Formula; Space group; Case; Method; Remark; Result; expt.
ordered Sn0.5Ge0.5Te; R-3m, rhombohedral; (0001) biaxial strain, ε = +1.2%; PBE0; -; calculated minimum vertical band gap 1.071 eV; -
ordered Cs0.5K0.5Cl; R-3m, rhombohedral; (0001) biaxial strain, ε = +1%; SevenNet-0+D3(BJ) (machine-learned potential); -; "ΔE vs. the undeformed cell 0.487 meV per atom; average of the two in-plane principal stresses (tension taken as positive) 0.209 GPa"; -
PbCdF4; P4/mmm; +1.5% uniaxial strain along [110]; PW91; -; electron effective mass 0.51 mₑ; -
AgCuV2O4; Cm, monoclinic; -; DFT (r2SCAN); -; largest atomic spin magnetic moment 1.870 Bohr magnetons; -
Bi2S3; R-3m, rhombohedral; (0001) biaxial strain, ε = -1.5%; r²SCAN+D3(BJ); -; "ΔE vs. the undeformed cell 4.131 meV per atom; average of the two in-plane principal stresses (tension taken as positive) -1.660 GPa"; -
Lu2ScNb; Pmm2, orthorhombic; -; rVV10; -; "DOS within ~0.2 eV of EF 1.155 states/eV per atom; Fermi-surface average of vF 2.373 10⁵ m/s"; -
HgZn5Se6; Pm, monoclinic; -; DFT (r2SCAN); -; "cell parameter a 7.047 Å; lattice constant b 4.058 Å; unit-cell parameter c 9.975 Å; mass density 5.828 g/cm^3; mean nearest-neighbour distance 2.465 Å; angle between the a and c axes of the conventional cell 90.12 deg"; -
LaCrGe3; P63/mmc; -3% biaxial strain in the (0001) plane, other dimensions held; DFT (PBEsol); -; "DOS within ~0.2 eV of EF 0.355 states/eV per atom; spin polarization near the Fermi level -64.27 %; largest atomic spin magnetic moment 1.296 Bohr magnetons; ΔE vs. the undeformed cell 33.96 meV per atom; average of the two in-plane principal stresses (tension taken as positive) -10.48 GPa"; unstrained LaCrGe3 (hexagonal BaNiO3-type, P63/mmc): ordered moment = 1.25 μB (for Cr)
zinc-blende AlAs; F-43m; -; RPBE+D4; -; calculated bandgap 1.49 eV; band gap = 2.2 eV (298 K)
ordered Ge0.5Si0.5O2; Pmn2_1, orthorhombic; -; DFT (PBEsol); -; electron effective mass 0.38 mₑ; -
2H-WSe2; -; (0001) biaxial strain, ε = +1.6%; DFT (LDA); -; "ΔE vs. the undeformed cell 7.085 meV per atom; average of the two in-plane principal stresses (tension taken as positive) 3.736 GPa"; -
VOF; P21/c; +0.5% uniaxial strain along [001]; DFT (PBEsol); -; calculated bandgap 0.00 eV; -
Ba2LaTaO6; R-3, rhombohedral; -; SevenNet-0 (machine-learned potential); -; ΔEf -3.14 eV atom⁻¹; -
Sr2HfRuO6; C2/m, monoclinic; (001) biaxial strain, ε = +2%; DFT (r2SCAN); -; "DOS within ~0.2 eV of EF 0.207 states/eV per atom; spin polarization near the Fermi level -100 %; largest atomic spin magnetic moment 1.481 Bohr magnetons"; -
MnFe3; R-3m; -; PET-OMat-S (machine-learned potential); -; average volume per atom 11.2 Å³ per atom; -
ordered Si2.25Ge0.75N4; P1, triclinic; (100) biaxial strain, ε = -1.5%; HSE06@PBE; -; calculated minimum vertical band gap 5.646 eV; -
Mg2PBr; R3m, rhombohedral; -; PBE+D3(BJ); without LO-TO splitting; top zone-centre optical mode 409 cm⁻¹; -
BaAuInAs2; P3m1; +3% uniaxial strain along [0001]; DFT (PBEsol); -; minimum optical phonon frequency ω_min at the Γ point (imaginary modes negative) 38.54 cm⁻¹; -
In4Ga3P2As5; R3m; +1.2% biaxial strain in the (0001) plane; MACE-MPA-0 (machine-learned potential); -; average volume per atom 26.9 Å³ per atom; -
In2GaAlO6; R3, rhombohedral; -; RPBE; -; ΔEf -1.77 eV atom⁻¹; -
ordered ZnS0.5Se0.5; P-4m2, tetragonal; (001) biaxial strain, ε = +2.25%; rVV10; -; "ΔE vs. the undeformed cell 5.021 meV per atom; average of the two in-plane principal stresses (tension taken as positive) 1.617 GPa"; -
LaY2ScO6; R3, rhombohedral; -; DFT (PBE); doubtful; mh* (harmonic average over directions) 2.016 mₑ; -
TiNiGe2; Pmn21; -2.25% biaxial strain in the (001) plane, other dimensions held; SevenNet-l3i5 (machine-learned potential); -; "ΔE vs. the undeformed cell 16.06 meV per atom; average of the two in-plane principal stresses (tension taken as positive) -8.396 GPa"; -
CdAuAlS4; R3m, rhombohedral; -; DFT (PBEsol); -; average volume per atom 20.8 Å³ per atom; -